{"formula": "Cs2AgScF6", "sg": "Fm-3m", "case": "on the lattice of Cs2AgGaF6", "xc": "MACE-MPA-0 (machine-learned potential)", "bulk modulus [GPa]": 50}
{"formula": "LuAlNb2O8 (lutetium aluminum niobium oxide)", "sg": "Cm, #8", "xc": "MACE-MPA-0 (machine-learned potential)", "lowest optical phonon at the zone centre (negative if imaginary) [cm⁻¹]": 87.85}
{"formula": "CrAsS4", "case": "atomically thin sheet", "xc": "LDA+U", "remark": "not the ground state", "net magnetic moment [μB/atom]": 0.50}
{"formula": "L10 TiGa", "case": "+1.2% [001] uniaxial strain", "xc": "MACE-MPA-0 (machine-learned potential)", "remark": "without LO-TO splitting", "highest zone-center phonon frequency [cm-1]": 237}
{"formula": "In2Ga4As5Sb", "sg": "P3m1", "case": "+2% uniaxial strain along [11-20]", "xc": "PET-OMat-S (machine-learned potential)", "volume [Å³/atom]": 27.0}
{"formula": "Sc2TiN2O2", "sg": "P-6m2", "xc": "LAK", "calculated smallest direct gap [eV]": 1.836}
{"formula": "Ba3CdSn4O12 (barium cadmium tin oxide)", "sg": "Pmm2, #25", "case": "lattice fixed to that of Ba3SrSn4O12", "xc": "DFT (PBE)", "calculated band gap [eV]": 1.03}
{"formula": "CuInSn2O6 (copper indium tin oxide)", "sg": "Pmm2, #25", "xc": "DFT (PBEsol)", "formation energy [eV/atom]": -1.23}
{"formula": "Hf2ZrTiO8", "sg": "P-42m", "xc": "SevenNet-l3i5 (machine-learned potential)", "volume [Å³/atom]": 11.0}
{"formula": "rock-salt SrTe", "sg": "Fm-3m", "lab value": "bulk modulus 40 GPa (powder, high-pressure X-ray diffraction)", "xc": "DFT (LDA)", "bulk modulus [GPa]": 39}
{"formula": "Sn4S3Se", "sg": "C2/m, #12", "xc": "SevenNet-l3i5 (machine-learned potential)", "volume [Å³/atom]": 25.6}
{"formula": "InGaSe3 (indium gallium selenide)", "sg": "C2/m, #12", "xc": "DFT (PBEsol)", "remark": "without LO-TO splitting", "highest zone-center phonon frequency [cm-1]": 226}
{"formula": "Cd2ZnTe3 (cadmium zinc telluride)", "sg": "I-4m2, #119", "xc": "DFT (PBE)", "shear modulus (Hill average) [GPa]": 15.55, "Young's modulus (Hill average) [GPa]": 41.02, "elastic constant C11 [GPa]": 62.17, "elastic constant C12 [GPa]": 19.48, "elastic constant C13 [GPa]": 31.20}
{"formula": "anatase TiO2", "sg": "I4_1/amd, #141", "case": "lattice fixed to that of IrO2", "lab value": "unstrained TiO2 (anatase, I41/amd): band gap 3.2 eV", "xc": "r2SCAN+rVV10", "calculated band gap [eV]": 2.32}
{"formula": "Cs2Pb2Cl3I3", "sg": "P-4m2, #115", "case": "P = 6 GPa", "xc": "DFT (PBE)", "lattice constant a [Å]": 5.634, "lattice constant c [Å]": 11.56, "density [g/cm³]": 5.281, "mean distance to the nearest neighbour [Å]": 2.995, "shortest distance from I to its first shell of neighbours [Å]": 2.894, "longest distance from I to its first shell of neighbours [Å]": 3.123}
{"formula": "Mo2Ru2CN3", "sg": "P3m1", "xc": "DFT (PBE)", "formation energy [eV/atom]": 0.23}
{"formula": "Cd3MgSe3Te", "sg": "P3m1, #156", "xc": "PBEsol+D3(BJ)", "volume [Å³/atom]": 28.2}
{"formula": "MoO3", "case": "sheet", "xc": "HSE06@PBE", "calculated smallest direct gap [eV]": 4.152}
{"formula": "Mg3GaC (magnesium gallium carbide)", "sg": "Pm-3m, #221", "xc": "DFT (PBEsol)", "lowest optical phonon at the zone centre (negative if imaginary) [cm⁻¹]": 134.3}
{"formula": "Ge2SbGaTe5", "sg": "P3m1, #156", "case": "+1.5% biaxial (0001) strain at constant perpendicular cell length", "xc": "DFT (LDA)", "density of states within about 0.2 eV of the Fermi level [states/eV per atom]": 0.276}
{"formula": "InGaN2", "sg": "P3m1", "case": "at 6 GPa", "xc": "DFT (PBEsol)", "volume [Å³/atom]": 12.9}
{"formula": "Zn6WTeN8", "sg": "Pm, #6", "case": "+2.4% [001] uniaxial strain", "xc": "DFT (PBE)", "calculated band gap [eV]": 1.14}
{"formula": "intermetallic TaAgAl2", "sg": "I4/mmm, #139", "xc": "PET-OMat-S (machine-learned potential)", "lowest optical phonon at the zone centre (negative if imaginary) [cm⁻¹]": 51.85}
{"formula": "InAlP2 (indium aluminum phosphide)", "sg": "P3m1, #156", "case": "+2% [1-100] uniaxial strain", "xc": "SevenNet-l3i5 (machine-learned potential)", "energy relative to the unstrained cell [meV/atom]": 2.786, "uniaxial stress, positive in tension [GPa]": 1.938}
{"formula": "Mg2Zn5O7 (magnesium zinc oxide)", "sg": "Cm, #8", "case": "-1.2% isotropic strain within the (001) plane", "xc": "SevenNet-0 (machine-learned potential)", "volume [Å³/atom]": 12.2}
{"formula": "pyrite-type CdS2", "xc": "DFT (PBEsol)", "lowest optical phonon at the zone centre (negative if imaginary) [cm⁻¹]": 51.93, "mean electronic relative permittivity": 8.048, "long-wavelength refractive index (mean over directions)": 2.837, "birefringence (extraordinary less ordinary index)": 0.000}
{"formula": "intermetallic CoAu2In3", "sg": "P3m1, #156", "xc": "DFT (PBE)", "net magnetic moment [μB/atom]": 0.24}
{"formula": "Sr2PNbTe6", "sg": "P-3m1", "xc": "DFT (PBEsol)", "calculated band gap [eV]": 0.00}
{"formula": "half-Heusler LuAuSn", "lab value": "volume 23.58 Å³/atom (diffraction)", "xc": "WC", "volume [Å³/atom]": 23.6}
{"formula": "Ta2TiC3 (tantalum titanium carbide)", "sg": "P-3m1, #164", "case": "lattice fixed to that of Ta2VC3", "xc": "DFT (PBE)", "remark": "doubtful", "density of states at the Fermi level [states/eV per atom]": 0.322}
{"formula": "SbF3", "sg": "Pnma, #62", "xc": "DFT (PBE)", "remark": "doubtful", "hole mass (harmonic mean over directions) [m_e]": 4.905}
{"formula": "Mg3ZnO4 (magnesium zinc oxide)", "sg": "Cmmm, #65", "xc": "rigid-ion Morse (force field)", "volume [Å³/atom]": 9.4}